Simulation summary

1. IrPtS₂Te₂ (Cm), biaxially strained by +1.5% in the (001) plane: PBE+D3(BJ) lattice constant a 11.87 Å, cell parameter along the b axis 3.831 Å, unit cell dimension c 6.523 Å, crystallographic density Dx 9.627 g/cc, average nearest-neighbor distance 2.503 Å, min. Te–1NN distance 2.597 Å
2. Na₂TaNbO₆ (R3), biaxially strained by -0.75% in the (0001) plane: PBE lattice constant a 5.342 Å, unit cell dimension c 15.98 Å, crystallographic density Dx 5.243 g/cc, average nearest-neighbor distance 2.004 Å, min. Na–1NN distance 2.369 Å, maximum first-shell Na–neighbour separation r_max 2.517 Å
3. Mo₂Rh (Fm3̄m), pressure: 3 GPa: LDA lattice constant a 5.862 Å, crystallographic density Dx 9.719 g/cc, average nearest-neighbor distance 2.538 Å, ⟨dNN⟩ (Rh site, 8-fold coordination) 2.538 Å
4. Ba2FeNbO6 (P4/mmm): PBEsol (remark: not the ground state) lattice constant a 3.983 Å, unit cell dimension c 8.204 Å, crystallographic density Dx 6.626 g/cc, average nearest-neighbor distance 2.132 Å
5. Al₄Hf₃C₆ (R3̄m), biaxially strained by -2.25% in the (0001) plane: PBEsol lattice constant a 3.227 Å, unit cell dimension c 49.15 Å, crystallographic density Dx 8.041 g/cc, average nearest-neighbor distance 2.081 Å, min. Al–1NN distance 1.895 Å, maximum first-shell Al–neighbour separation r_max 2.213 Å
6. Hf₄MnPb₂ (I4/mcm): PBE lattice constant a 10.96 Å, unit cell dimension c 5.454 Å
7. SnSiGe₂ (R3m): PBE lattice constant a 4.172 Å, unit cell dimension c 20.53 Å, crystallographic density Dx 4.701 g/cc, average nearest-neighbor distance 2.489 Å
8. HfCo₂ (Fd3̄m): PBEsol lattice constant a 6.770 Å, crystallographic density Dx 12.69 g/cc, average nearest-neighbor distance 2.531 Å [lab value: a = 6.908 Å (MgCu2 type)]
9. KMnPdF₅ (Imma): PBE+U lattice constant a 6.384 Å, cell parameter along the b axis 7.609 Å, unit cell dimension c 10.84 Å
10. K2CuAs (Cmcm): PBE lattice constant a 10.15 Å, cell parameter along the b axis 7.622 Å, unit cell dimension c 5.960 Å, crystallographic density Dx 3.121 g/cc, average nearest-neighbor distance 2.892 Å, min. Cu–1NN distance 2.357 Å
11. MnCo₇ (P4/mmm): PBEsol lattice constant a 3.452 Å, unit cell dimension c 6.907 Å, crystallographic density Dx 9.429 g/cc, average nearest-neighbor distance 2.438 Å, min. Mn–1NN distance 2.441 Å, maximum first-shell Mn–neighbour separation r_max 2.447 Å
12. MnFeNiO₄ (Imma), ε_[100] = +0.8%, uniaxial: PBEsol lattice constant a 5.816 Å, cell parameter along the b axis 5.871 Å, unit cell dimension c 8.098 Å, crystallographic density Dx 5.608 g/cc, average nearest-neighbor distance 1.911 Å, min. Fe–1NN distance 1.881 Å
13. rutile titanium(IV) oxide (P4₂/mnm), ε_[001] = -1.6%, uniaxial: PBE lattice constant a 4.672 Å, unit cell dimension c 2.920 Å, crystallographic density Dx 4.161 g/cc, average nearest-neighbor distance 1.948 Å, min. Ti–1NN distance 1.948 Å, maximum first-shell Ti–neighbour separation r_max 2.014 Å [lab value: unstrained TiO2 (rutile, P42/mnm): a = 4.594, c = 2.959 Å, density 4.17 g/cm³]
14. RuCoNiSi6 (P3m1), +2% biaxial strain in the (0001) plane: PBEsol lattice constant a 3.888 Å, unit cell dimension c 9.425 Å, crystallographic density Dx 5.212 g/cc, average nearest-neighbor distance 2.330 Å, min. Co–1NN distance 2.257 Å, maximum first-shell Co–neighbour separation r_max 2.373 Å
15. GeSiO₄ (P2₁), biaxially strained by -0.75% in the (001) plane: PBEsol lattice constant a 4.938 Å, cell parameter along the b axis 4.975 Å, unit cell dimension c 7.030 Å, crystallographic density Dx 3.168 g/cc, perpendicular strain ε⊥ along the (001) normal 0.146 %
16. CoMnNiO₄ (Imma): PBE+U lattice constant a 5.881 Å, cell parameter along the b axis 5.906 Å, unit cell dimension c 8.476 Å
17. Ti2Nb3VN6 (Cm): PBE lattice constant a 9.738 Å, cell parameter along the b axis 4.315 Å, unit cell dimension c 6.095 Å, crystallographic density Dx 6.965 g/cc, average nearest-neighbor distance 2.100 Å, β (conventional cell) 108.5 deg
18. TaNb₂VO₁₀ (Pm), pressure: 8 GPa: PBEsol lattice constant a 3.856 Å, cell parameter along the b axis 3.722 Å, unit cell dimension c 12.50 Å, crystallographic density Dx 5.346 g/cc, average nearest-neighbor distance 1.820 Å, min. O–1NN distance 1.605 Å
19. Hf₇CN₆ (R3̄m), biaxially strained by +1% in the (0001) plane: r²SCAN lattice constant a 3.235 Å, unit cell dimension c 54.49 Å, crystallographic density Dx 13.57 g/cc, average nearest-neighbor distance 2.265 Å, min. Hf–1NN distance 2.261 Å, maximum first-shell Hf–neighbour separation r_max 2.318 Å
20. In2AlP3 (P3m1): PBEsol lattice constant a 4.059 Å, unit cell dimension c 9.952 Å, crystallographic density Dx 4.088 g/cc, average nearest-neighbor distance 2.450 Å
21. V₄MnB₂Ge (I4/mcm): PBE lattice constant a 5.724 Å, unit cell dimension c 10.88 Å
22. Pb₂BiVO₆ (P4/mmm): PBEsol (remark: not the ground state) lattice constant a 4.157 Å, unit cell dimension c 8.117 Å, crystallographic density Dx 9.120 g/cc, average nearest-neighbor distance 2.116 Å
23. SrCo₃P (P4/nmm): PBE lattice constant a 5.644 Å, unit cell dimension c 4.868 Å
24. Sc₃Al₂N₅ (R3̄m): PBE lattice constant a 3.086 Å, unit cell dimension c 37.49 Å, crystallographic density Dx 4.170 g/cc, average nearest-neighbor distance 2.156 Å, min. Al–1NN distance 2.112 Å, maximum first-shell Al–neighbour separation r_max 2.113 Å